When Ag2HfWO6 (space group R3, rhombohedral) is calculated with r2SCAN meta-GGA, the mean atomic volume is 13.6 Å³/atom.
When ScZrP2 (space group R-3m, rhombohedral) is calculated with PET-MAD-S 1.6 (machine-learned potential), the mean atomic volume is 18.7 Å³/atom.
When LaIr2Zn2 (space group I4/mmm, tetragonal) is calculated with BLYP, the mean atomic volume is 19.4 Å³/atom.
We ran DFT (PBEsol) on Mg2HfTiN4 (space group P-1) (P2/m order) and found that its mean atomic volume is 10.4 Å³/atom.
We ran r2SCAN meta-GGA on Ti3TaC3 (space group Cmcm, orthorhombic) (under biaxial strain of -0.8% in the (010) plane) and found that its mean atomic volume is 11.5 Å³/atom.
When Sr2FeCuO4 (space group C2/m, monoclinic) (at 3 GPa) is calculated with DFT (PBEsol), the mean atomic volume is 14.1 Å³/atom.
When HFeOSe (space group Pm) is calculated with DFT (PBEsol), the mean atomic volume is 12.7 Å³/atom.
When Rh5Pt (space group P-62m, hexagonal) is calculated with HSE12s, the mean atomic volume is 13.8 Å³/atom.
When NaAc2OsSe6 (space group Fm-3m, cubic) is calculated with DFT (PBEsol), the mean atomic volume is 24.7 Å³/atom.
When Zr2GeC MAX phase (space group P6_3/mmc, hexagonal) (under biaxial strain of +2.25% in the (0001) plane) is calculated with DFT (PBEsol), the mean atomic volume is 16.6 Å³/atom.
We ran MACE-MPA-0 (machine-learned potential) on Co6CuNi5 (space group Immm, orthorhombic) and found that its mean atomic volume is 11.0 Å³/atom.
We ran Stillinger-Weber (force field) on CdZnSSe (space group P6_3mc, hexagonal) (under biaxial strain of +2% in the (10-10) plane) and found that its mean atomic volume is 24.4 Å³/atom.
When stannite Ag2ZnSiSe4 (space group I-42m, tetragonal) is calculated with DFT (PBEsol), the mean atomic volume is 23.5 Å³/atom.
When GeGaPSe (space group P3m1, trigonal) is calculated with DFT-LDA, the mean atomic volume is 21.9 Å³/atom.
When LaScSb (space group I4/mmm, tetragonal) is calculated with DFT (PBEsol), the mean atomic volume is 27.6 Å³/atom.
When ZrIr3Ge4 (space group Pm) is calculated with r2SCAN meta-GGA, the mean atomic volume is 16.8 Å³/atom.
When In3B2As5 (space group Imm2, orthorhombic) is calculated with PET-OMAD-S (machine-learned potential), the mean atomic volume is 21.4 Å³/atom.
We ran rev-vdW-DF2 on W3MoSe4Te4 (space group Pm, monoclinic) (under biaxial strain of +1.5% in the (001) plane) and found that its mean atomic volume is 24.4 Å³/atom.
When C4H8N10O8 (space group P-1, triclinic) (under biaxial strain of -3% in the (001) plane) is calculated with r2SCAN+D3(BJ), the mean atomic volume is 9.2 Å³/atom. In the lab, unstrained C4H8N10O8 (P-1) shows a volume of 9.79 Å³/atom (296 K, diffraction).
When KNaSrCaI6 (space group R3, rhombohedral) is calculated with r2SCAN meta-GGA, the mean atomic volume is 43.9 Å³/atom.
We ran PET-OMat-S (machine-learned potential) on Ru2CoPt4Cu (space group P4/mmm, tetragonal) (under biaxial strain of -1.5% in the (001) plane) and found that its mean atomic volume is 14.0 Å³/atom.
We ran rev-vdW-DF2 on Cu4Sb4Se3STe4 (space group Pm) and found that its mean atomic volume is 25.6 Å³/atom.
When Sn8TeSe7 (space group Cm, monoclinic) is calculated with r2SCAN+rVV10, the mean atomic volume is 28.0 Å³/atom.
We ran r2SCAN+D3(BJ) on Pb4H6Cl10Si4 (space group P-1) and found that its mean atomic volume is 25.6 Å³/atom.
We ran rev-vdW-DF2 on SnAs4Se7 (space group P-3m1, trigonal) and found that its mean atomic volume is 23.6 Å³/atom.
We ran r2SCAN meta-GGA on MoTa2Nb4 (space group C2/m) and found that its mean atomic volume is 17.6 Å³/atom.
We ran r2SCAN meta-GGA on ZrNbO4 (space group Pmmm, orthorhombic) and found that its mean atomic volume is 12.4 Å³/atom.
We ran HSE06 hybrid DFT on Cu4ZnCdSn2S8 (space group C2, monoclinic) (under biaxial strain of +1% in the (001) plane) and found that its mean atomic volume is 21.1 Å³/atom.
When Ag4Mg5Tl (space group P4/mmm) (+4.5% biaxial strain in the (001) plane) is calculated with DFT (PBEsol), the mean atomic volume is 19.4 Å³/atom.
We ran r2SCAN meta-GGA on Ba2SrIn3Sn3H3 (space group R3, rhombohedral) and found that its mean atomic volume is 26.2 Å³/atom.
When fergusonite DyNbO4 is calculated with HISS, the mean atomic volume is 12.2 Å³/atom.
We ran DFT (PBEsol) on PtTe (space group P4_2/m, tetragonal) and found that its mean atomic volume is 23.6 Å³/atom. In experiments on PtTe (P63/mmc), the volume is 19.93 Å³/atom (diffraction).